HfZrGe2O8 [C2/m], under uniaxial strain of +1% in the [010] direction | PBE | cell volume per atom 11.4 Å^3/atom
LiTaO3 [R-3c] | WC (remark: doubtful: it includes the strain energy of another functional's geometry) | E_f -2.83 eV atom⁻¹ [observed: LiTaO3 (rhombohedral, R3c): formation enthalpy = -1416 kJ/mol (powder, 298 K, oxide melt solution calorimetry with thermochemical cycle)]